First-principles data

formula & space group & case & measured & theory & remark & result \\
\hline
Heusler Co2FeIn & Fm-3m & - & - & revPBE & doubtful & density of states within about 0.2 eV of the Fermi energy 0.443 states/eV per atom; spin polarization near the Fermi level -5.46 % \\
nickeline (NiAs) & - & biaxially strained by -1% in the (10$\bar{1}$0) plane & unstrained NiAs (niccolite, P63/mmc): band gap 0 eV (metallic, no gap) & PW91 & - & theoretical energy band gap 0.00 eV \\
SnO & - & sheet & - & RPBE & - & E$_{vac}$ − E$_{VBM}$ 4.82 eV \\
Co$_3$NiCu$_3$Zn & P$\bar{6}$m2 & - & - & DFT-PBE & doubtful: it includes the strain energy of another functional's geometry & ΔH$_f$ 0.09 eV per atom \\
NaCuCl$_2$ & P3m1 & - & - & DFT (LDA) & doubtful & hole effective mass m$_h$* harmonically averaged over directions 1.135 mₑ \\
Al2AsSb & P3m1 & - & - & PET-OMat-S+D3(BJ) (machine-learned potential) & - & B$_0$ 61 GPa \\
GaSb & I$\bar{4}$m2 & ε_[110] = -1.5%, uniaxial & GaSb (F-43m): highest zone-centre phonon 226 cm⁻¹ (by Raman scattering, on a bulk sample) & DFT-PBEsol & without LO-TO splitting & ω$_{max}$(Γ) 154 1/cm \\
Zr$_2$Tl$_3$Al$_3$ & P$\bar{4}$m2 & - & - & PET-OMAD-S (machine-learned potential) & without LO-TO splitting & ω$_{max}$(Γ) 244 1/cm \\
CdCu$_2$ & I4/mmm & - & - & PET-MAD-S 1.6 (machine-learned potential) & - & cell volume per atom 14.3 A^3/atom \\
NbTa2C3 & P-3m1 & - & - & DFT-PBE & - & density of states within about 0.2 eV of the Fermi energy 0.330 states/eV per atom \\
WMo5N6 & C2/m & - & - & DFT-r2SCAN & - & cell volume per atom 10.0 A^3/atom \\
Fe3Pd & P-3m1 & - & - & EAM (force field) & without LO-TO splitting & ω$_{max}$(Γ) 250 1/cm \\
GeSb$_2$P$_2$I$_2$ & R3m & - & - & PET-MAD-S 1.6 (machine-learned potential) & - & ΔH$_f$ 0.10 eV per atom \\
MnFePt$_6$ & P4/mmm & biaxially strained by -1.6% in the (100) plane & - & PET-OMat-S (machine-learned potential) & - & cell volume per atom 14.8 A^3/atom \\
Fe2ScIn3S8 & R-3m & -0.75% biaxial strain in the (0001) plane & - & DFT-PBE & - & length of lattice vector a 7.494 Å; c lattice constant 18.37 Å; D$_{calc}$ 4.223 g/cm³; nearest-neighbor distance averaged over all atoms 2.408 Å; distance from sulfur to the closest atom in its first coordination shell 2.321 Å; maximum first-shell bond length around sulfur 2.658 Å \\
K4MnAuO5 & Cmcm & - & - & PBE+U & - & length of lattice vector a 10.44 Å; lattice parameter b 6.857 Å; c lattice constant 10.58 Å \\
PtNiSi & F$\bar{4}$3m & - & - & DFT-PBE & - & lowest optical-branch frequency at the BZ center (negative for an imaginary mode) 174.5 1/cm \\
TaVC$_2$ & R$\bar{3}$m & - & - & DFT-PBEsol & - & cell volume per atom 9.9 A^3/atom \\
TaNb4P5 & P-6m2 & +1% biaxial strain in the (0001) plane & - & DFT-PBE & - & cell volume per atom 16.2 A^3/atom \\
Mn$_5$Pt$_2$Pd$_3$ & P2/m & - & - & DFT-PBE & - & cell volume per atom 15.2 A^3/atom \\
CdHgZnTe$_3$ & Imm2 & biaxially strained by -3% in the (001) plane & - & DFT-PBEsol & doubtful: the gap is so narrow that the bands may be inverted & hole effective mass m$_h$* harmonically averaged over directions 0.064 mₑ \\
YTe & P$\bar{6}$m2 & - & - & DFT (LDA) & - & density of states within about 0.2 eV of the Fermi energy 1.301 states/eV per atom; mean Fermi velocity ⟨v$_F$⟩ 2.785 10⁵ m/s; G$_H$ 40.95 GPa; VRH-averaged elastic modulus E 103.2 GPa; elastic tensor component C$_{11}$ 99.98 GPa; elastic tensor component C$_{12}$ 49.51 GPa \\
ordered Zr$_{0.5}$Ti$_{0.5}$O$_2$ & I$\bar{4}$m2 & ε_[001] = -1.5%, uniaxial & unstrained Zr0.5Ti0.5O2 (alloy, Pbcn): band gap 3.65 eV (diffuse reflectance at room temperature) & HSEsol & - & theoretical minimum direct band gap 3.849 eV \\
K$_2$NaScF$_6$ & P4/mmm & biaxially strained by +1.6% in the (110) plane & - & DFT-PBE & - & strain energy E$_s$ 1.639 meV/atom; mean in-plane stress (negative in compression) 1.377 GPa \\